We ran GFN1-xTB (tight binding) on Pb4SSe2Te (P2/m) and found that its bulk elastic modulus is 100 GPa. When As10 Cu4 Sn1 (R3m) is calculated with PET-OMat-S (machine-learned potential), the bulk elastic modulus is 26 GPa. We ran r2SCAN meta-GGA on Co3 Cu1 Ta2 (R-3m) (remark: doubtful: the cells may be in different spin or electronic states, so their differences needn't come from the stated change) and found that its bulk elastic modulus is 254 GPa. We ran GFN1-xTB (tight binding) on Ag8Al (I4/mmm) and found that its bulk elastic modulus is 101 GPa. We ran GGA-PBEsol on Co1 Cu1 Ru2 (R-3m) and found that its bulk elastic modulus is 263 GPa. When La3YLu2Se3S3 (Cm) is calculated with GGA-PBEsol, the bulk elastic modulus is 88 GPa. When ordered GaP0.4As0.6 (C2) is calculated with GGA-PBEsol, the bulk elastic modulus is 75 GPa. When C1 Ge2 Pb2 Sn1 (I-4m2) is calculated with r2SCAN meta-GGA, the bulk elastic modulus is 56 GPa. We ran r2SCAN meta-GGA on Cl3 Fr2 I2 Na3 (Cm) and found that its bulk elastic modulus is 14 GPa. When NaCl-type BaO is calculated with r2SCAN meta-GGA, the bulk elastic modulus is 76 GPa. In the lab, BaO (Fm-3m) shows a bulk modulus of 75.4 GPa. We ran PET-OMAD-S (machine-learned potential) on Ag2 Ge1 Hg1 S4 (I-42m) and found that its bulk elastic modulus is 63 GPa. When In1 O4 Sr2 (I4/mmm) is calculated with SevenNet-0 (machine-learned potential), the bulk elastic modulus is 103 GPa. When ordered Sc0.5In0.5N (Pmmn) is calculated with GGA-PBEsol, the bulk elastic modulus is 194 GPa. We ran PET-OMAD-S (machine-learned potential) on Mo1 Nb1 Ta2 (F-43m) and found that its bulk elastic modulus is 187 GPa. We ran PET-OMAD-S (machine-learned potential) on O3 Pt4 S1 (I-42m) and found that its bulk elastic modulus is 168 GPa. When Ca1 Mg1 Sn1 (P4/nmm) is calculated with GGA-PBEsol, the bulk elastic modulus is 42 GPa. When Cs2Rb2TlBr5 (C2) is calculated with HSE12s, the bulk elastic modulus is 12 GPa. When ordered Rb0.5Cs0.5ZnAs (P-3m1) is calculated with SevenNet-l3i5 (machine-learned potential), the bulk elastic modulus is 23 GPa. When Pd2 Zn1 Zr1 (I4/mmm) is calculated with MACE-MPA-0 (machine-learned potential), the bulk elastic modulus is 140 GPa. When Li3 P2 Y1 (P-3m1) is calculated with PET-OMAD-S (machine-learned potential), the bulk elastic modulus is 63 GPa. We ran PET-OMAD-S (machine-learned potential) on Al1 Ta1 (P21/m) and found that its bulk elastic modulus is 154 GPa. When Ge1 N2 Zn1 (R-3m) is calculated with GGA-PBEsol, the bulk elastic modulus is 217 GPa. We ran HSE06 hybrid DFT on N1 Sc1 V2 (Cmmm) and found that its bulk elastic modulus is 169 GPa. We ran GGA-PBEsol on ordered AgAl0.5Ga0.5O2 (P-6m2) (2/2 superlattice) and found that its bulk elastic modulus is 163 GPa.